| Compound | Space group | System | Functional | Remark | Result | observed |
|---|---|---|---|---|---|---|
| Sr2MgS3 | P-3m1 | - | HSE | - | volume 23.9 Å³/atom | - |
| CuAl | P2/m, no. 10 | - | MS-B86bl | - | density of states within about 0.4 eV of the Fermi level 0.264 states/eV per atom | - |
| Pt2CuAu | I4/mmm | on the lattice of Pt2CuZn | optB86b-vdW | - | density of states within about 0.2 eV of the Fermi level 1.023 states/eV per atom; mean Fermi velocity 3.397 10⁵ m/s | - |
| RbK2ScBr6 | R3, no. 146 | - | HSE | doubtful | hole mass (harmonic mean over directions) 7.960 m_e | - |
| α-cadmium sulfate | - | - | GGA-PBEsol | - | shear modulus (Hill average) 26.73 GPa; Young's modulus (Hill average) 70.14 GPa; Poisson's ratio (Hill average) 0.312; longitudinal speed of sound in a polycrystal 4.561 km/s; transverse speed of sound in a polycrystal 2.383 km/s | - |
| PtZn3 | P63/mmc, no. 194 | - | OFR2 | - | density of states within about 0.2 eV of the Fermi level 0.299 states/eV per atom | - |
| Mo3W5 | Cmmm | on the lattice of Ta3W5 | GGA-PBEsol | - | electron-phonon coupling constant λ 0.343; electrons' mean free path at 300 K 13.29 nm | - |
| CaZnO2 | P3121, no. 152 | - | vdW-DF-cx | - | volume 13.8 Å³/atom | - |
| ordered Mg0.75Zn0.25O | Pm-3m, no. 221 | -3% strain applied along the [111] axis | r²SCAN | - | lattice constant a 4.194 Å; density 4.557 g/cm³; mean distance to the nearest neighbour 2.097 Å; shortest distance from Zn to its first shell of neighbours 2.097 Å; longest distance from Zn to its first shell of neighbours 2.097 Å; mean transverse strain 0.617 % | - |
| Ag2SbGaO4 | P-3m1, no. 164 | - | r²SCAN | - | density 6.930 g/cm³; mean distance to the nearest neighbour 2.100 Å; lattice constant a 3.168 Å; lattice constant c 12.99 Å; mean distance from the Sb site to its 6 nearest neighbours 2.283 Å | - |
| ordered Sc0.5Al0.5N | R-3m, no. 166 | -1.6% strain applied along the [11-20] axis | r²SCAN | - | lowest optical phonon at the zone centre (negative if imaginary) 216.4 cm⁻¹; mean lattice thermal conductivity at 300 K 28.80 W/(m K); lattice thermal conductivity across the c axis at 300 K 28.69 W/(m K); lattice thermal conductivity along the c axis at 300 K 29.03 W/(m K); mean lattice thermal conductivity at 300 K with a single isotope of each element 28.81 W/(m K) | - |
| YIr2B2 | Fddd | - | HSE12s | - | volume 14.3 Å³/atom | volume = 14.40 Å³/atom (diffraction) |